Simulation summary

At the r2SCAN, from the optical spectrum level, In2Sb2Te5 (space group P-3m1) shows a plasma energy of the free electrons of 3.40 eV.
According to r2SCAN meta-GGA, BaPdSn (space group Pnma) has a net magnetic moment of 0.00 μB/atom.
At the r2SCAN meta-GGA level, K3Cu3As2 (space group R-3m) shows a formation energy of -0.39 eV/atom.
According to r2SCAN+rVV10, La3InS6 (space group R-3) has a formation energy of -2.02 eV/atom.
At the r2SCAN meta-GGA level, the (51-1) face of NbW2Mo8 (space group C2/m) shows a work function of 4.53 eV.
At the TASK level, Ag2CdSiS4 (space group I-42m) shows a computed band gap of 2.44 eV. Experimentally, Ag2CdSiS4 (Pmn21) has a band gap of 2.56 eV (powder, diffuse reflectance).
According to r2SCAN meta-GGA, M-YTaO4 (space group C2/c) has a lattice thermal conductivity along a at 300 K by the Boltzmann equation in r2SCAN of 6.43 W/(m K), a lattice thermal conductivity along b at 300 K by the Boltzmann equation in r2SCAN of 4.36 W/(m K), a lattice thermal conductivity along c at 300 K by the Boltzmann equation in r2SCAN of 6.34 W/(m K), a free path beyond which half of the heat is carried at 300 K by the Boltzmann equation in r2SCAN of 21.8 nm, a mean lattice thermal conductivity with one isotope of each element at 300 K by the Boltzmann equation in r2SCAN of 5.63 W/(m K) and a share of the heat-carrying phonons' scattering that is by four-phonon collisions at 300 K by the Boltzmann equation in r2SCAN of 5.4 %.
According to HSE06 hybrid DFT, LiMgAlMo3O12 (space group P-1) has a volume of 13.7 Å³/atom.
At the r2SCAN meta-GGA level, Ba3CrN3 (space group P6_3/m) shows a bulk modulus of 34 GPa.
According to r2SCAN meta-GGA, the (100) face of hafnium phosphide (space group Fm-3m) has a surface energy of 0.80 J/m2.
According to r2SCAN meta-GGA, CdGe2O5 (space group P-1) has a static dielectric constant of 12.9.
According to r2SCAN meta-GGA, CoAl2Si2 (space group C2/m) has a shear modulus of 65 GPa and a Young's modulus of 169 GPa.